{"formula": "bismuthinite (bismuth(III) sulfide)", "sg": "Pnma", "xc": "RPBE", "remark": "it relaxed far from the starting structure", "E_form [eV/atom]": -0.32, "observed": "formation enthalpy = -143 kJ/mol"}
{"formula": "beta-RuP4", "sg": "P-1", "xc": "MS2", "volume [Å^3/atom]": 15.5, "observed": "volume = 15.44 Å³/atom (diffraction)"}
{"formula": "θ-copper dialuminide", "xc": "r2SCAN+rVV10", "cohesion energy [eV/atom]": 4.03}
{"formula": "fluorite CdF2", "sg": "Fm-3m", "xc": "r2SCANh", "bulk modulus B [GPa]": 115, "observed": "bulk modulus = 105.4 GPa (adiabatic)"}
{"formula": "orthorhombic RbCuZrS3", "sg": "Cmcm", "xc": "r2SCAN+D4", "length of lattice vector a [angstrom]": 3.753, "unit-cell edge length b [angstrom]": 14.617, "lattice constant c [angstrom]": 9.804, "observed": "a = 3.76 Å (single crystal, 293 K, single-crystal X-ray diffraction, on the paper's own axes)"}
{"formula": "beta-strontium cyanamide", "sg": "R-3m", "xc": "OFR2", "volume [Å^3/atom]": 16.9, "observed": "volume = 17.12 Å³/atom (293 K, diffraction)"}
{"formula": "cubic strontium hexaboride", "sg": "Pm-3m", "xc": "SCAN", "length of lattice vector a [angstrom]": 4.175, "observed": "a = 4.19 Å (cubic hexaboride)"}
{"formula": "KYbSiS4", "sg": "P21", "xc": "B3LYP", "length of lattice vector a [angstrom]": 6.499, "unit-cell edge length b [angstrom]": 6.720, "lattice constant c [angstrom]": 8.733, "∠(a, c) [deg]": 106.31, "observed": "a = 6.316, b = 6.557, c = 8.571 Å (single crystal, 298 K, single-crystal X-ray diffraction, on the paper's own axes)"}
{"formula": "B2 cesium bromide", "xc": "hybrid DFT (HSE06)", "volume [Å^3/atom]": 41.4}
{"formula": "MoI2", "sg": "Cmce", "xc": "PET-OMat (a learned potential that was trained on PBE), at its own relaxed structure and not DFT's", "E_form [eV/atom]": -0.40, "observed": "formation enthalpy = -105 kJ/mol, or -0.363 eV/atom"}
{"formula": "tetragonal KAg2SbS4", "sg": "I-42m", "case": "geometry optimized at the r²SCAN+rVV10 level", "xc": "PBE0", "theoretical E_g (direct) [eV]": 2.78}
{"formula": "orthorhombic La3Ni", "sg": "Pnma", "xc": "DFT (PBEsol)", "E_form [eV/atom]": -0.16, "observed": "formation enthalpy = -0.135 eV/atom"}
{"formula": "orthorhombic CaMn2O4", "sg": "Pbcm", "xc": "revPBE+D3", "length of lattice vector a [angstrom]": 3.185, "unit-cell edge length b [angstrom]": 9.934, "lattice constant c [angstrom]": 9.692, "observed": "a = 3.155, b = 9.988, c = 9.677 Å (293 K, diffraction, on the paper's own axes)"}
{"formula": "wurtzite-stannite copper cadmium germanium sulfide", "xc": "hybrid DFT (HSE06)", "theoretical band gap [eV]": 1.72, "observed": "band gap = 2.05 eV (orthorhombic)"}
{"formula": "tetragonal Cs2PdSe8", "sg": "I41/acd", "xc": "AM05", "volume [Å^3/atom]": 35.0}
{"formula": "orthorhombic chromium(II) orthosilicate", "sg": "Fddd", "xc": "optB86b-vdW", "E_form [eV/atom]": -2.08}
{"formula": "L12 Cu3Au", "sg": "Pm-3m", "xc": "DFT (PBE)", "length of lattice vector a [angstrom]": 3.780, "observed": "a = 3.76 Å (Cu3Au type (L1_2))"}
{"formula": "monoclinic RbBa2P5O15", "sg": "Pc", "xc": "r2SCAN+rVV10", "E_form [eV/atom]": -2.71}
{"formula": "Ni2TiIn", "sg": "Fm-3m", "xc": "revPBE", "μ_spin(Ni) [μB]": 0.00, "μ_spin(Ti) [μB]": 0.00}
{"formula": "InSb2S4Cl", "sg": "C2/m", "xc": "HSE06, corrected for spin-orbit coupling", "theoretical E_g (direct) [eV]": 2.26, "observed": "band gap = 1.8 eV (UV-vis diffuse reflectance)"}
{"formula": "cubic terbium iron garnet", "sg": "Ia-3d", "xc": "DFT (PBEsol)", "remark": "4f levels left out", "theoretical E_g (direct) [eV]": 0.51}
{"formula": "CuFeS2", "sg": "I-42d", "xc": "rVV10", "volume [Å^3/atom]": 18.2, "observed": "volume = 18.22 Å³/atom (diffraction)"}
{"formula": "gallium nitride", "xc": "optB88-vdW", "E_form [eV/atom]": -0.58, "observed": "formation enthalpy = -37.7 kcal/mol (N2 equilibrium pressure)"}
{"formula": "orthorhombic BaFeF4", "sg": "Cmc21", "xc": "r2SCAN+D3, with HSE06's ε∞", "ε_s": 10.2}
{"formula": "rock-salt LiCl", "sg": "Fm-3m", "xc": "DFT (r2SCAN)", "length of lattice vector a [angstrom]": 5.113, "observed": "a = 5.13 Å (cF8)"}
{"formula": "cubic niobium iron antimonide", "sg": "F-43m", "xc": "PBE+D3", "G (polycrystalline average) [GPa]": 88.2, "isotropic Young's modulus [GPa]": 227, "ν (polycrystalline)": 0.290, "c11 [GPa]": 339, "c12 [GPa]": 102, "c13 [GPa]": 102}
{"formula": "cubic SrTiO3", "sg": "Pm-3m", "xc": "rVV10", "volume [Å^3/atom]": 12.3, "observed": "volume = 11.91 Å³/atom (diffraction)"}
{"formula": "huntite-type gadolinium iron borate", "case": "structure optimized with r2SCAN+U", "xc": "HISS", "theoretical band gap [eV]": 4.79}
{"formula": "tetragonal zinc indium telluride", "sg": "I-4", "case": "geometry optimized at the r²SCAN+rVV10 level", "xc": "QSGW with the vertex", "theoretical E_g (direct) [eV]": 2.00, "observed": "smallest direct gap = 1.87 eV (reflectivity)"}
{"formula": "monoclinic aluminum molybdate", "sg": "P21/c", "xc": "DFT (PBEsol)", "E_form [eV/atom]": -2.32}
{"formula": "monoclinic Gd(NO3)(OH)2", "sg": "P21", "xc": "BLYP", "theoretical E_g (direct) [eV]": 3.06}
{"formula": "rhombohedral indium fluoride", "sg": "R-3c", "xc": "DFT (PBEsol)", "volume [Å^3/atom]": 15.2, "observed": "volume = 15.19 Å³/atom (diffraction)"}